First-principles data

[DFT (PBE)] cubic perovskite SrTiO3: relative permittivity ε_r (electronic contribution, averaged over directions) = 6.234; vs observed: electronic permittivity 5.1 (cubic perovskite, single crystal, ellipsometry)
[DFT (PBEsol)] CsSrF3 (R-3c): relative permittivity ε_r (electronic contribution, averaged over directions) = 2.299, long-wavelength refractive index n_∞ averaged over polarisation directions = 1.516, signed birefringence (n_ε − n_ω) = -0.007
[DFT (PBE)] CdTe (remark: doubtful): relative permittivity ε_r (electronic contribution, averaged over directions) = 9.639; vs observed: electronic permittivity 6.9 (298 K)
[PBE+D3(BJ)] K2AuF5 (Cmcm) (remark: doubtful): relative permittivity ε_r (electronic contribution, averaged over directions) = 1.982
[DFT (PBE)] HfC (P63mc) (remark: doubtful): relative permittivity ε_r (electronic contribution, averaged over directions) = 14.26
[PBE+D3(BJ)] BiSbSTe2 (R3m), ε_biax = -2% in the (0001) plane (remark: doubtful): relative permittivity ε_r (electronic contribution, averaged over directions) = 32.10, long-wavelength refractive index n_∞ averaged over polarisation directions = 5.665
[DFT (PBEsol)] YSc2InN4 (I-4m2), ε_biax = +0.75% in the (001) plane (remark: doubtful): relative permittivity ε_r (electronic contribution, averaged over directions) = 10.51, long-wavelength refractive index n_∞ averaged over polarisation directions = 3.243
[DFT (PBE)] wurtzite CdS (remark: doubtful): relative permittivity ε_r (electronic contribution, averaged over directions) = 6.168, long-wavelength refractive index n_∞ averaged over polarisation directions = 2.484; vs observed: electronic permittivity 5.4 (wurtzite), refractive index 2.506 (greenockite, at 589 nm)
[DFT (PBEsol)] Al2O3 (R-3): relative permittivity ε_r (electronic contribution, averaged over directions) = 3.202, long-wavelength refractive index n_∞ averaged over polarisation directions = 1.790, signed birefringence (n_ε − n_ω) = -0.043; vs observed: Al2O3 (corundum): refractive index 1.768 (white sapphire); Al2O3 (phase not stated): electronic permittivity 3.1 (square of refractive index), size of the birefringence 0.008
[DFT (LDA)] rock-salt LiCl (Fm-3m), +2% (001) biaxial strain, out-of-plane dimension fixed: relative permittivity ε_r (electronic contribution, averaged over directions) = 3.047, long-wavelength refractive index n_∞ averaged over polarisation directions = 1.746, signed birefringence (n_ε − n_ω) = -0.004; vs observed: unstrained LiCl (Fm-3m): electronic permittivity 2.75; unstrained LiCl (NaCl type, Fm-3m): refractive index 1.662 (at 589 nm, 291 K)
[DFT (PBEsol)] zinc-blende MgSe (F-43m): relative permittivity ε_r (electronic contribution, averaged over directions) = 4.730, long-wavelength refractive index n_∞ averaged over polarisation directions = 2.175, signed birefringence (n_ε − n_ω) = 0.000; vs observed: MgSe (halite type, Fm-3m): refractive index 2.48 (at 589 nm); MgSe (rock-salt, Fm-3m): electronic permittivity 5.95
[DFT (PBEsol)] Mg3As2 (Pn-3m), at the lattice parameters of Mg3P2 (remark: doubtful): relative permittivity ε_r (electronic contribution, averaged over directions) = 9.090, long-wavelength refractive index n_∞ averaged over polarisation directions = 3.015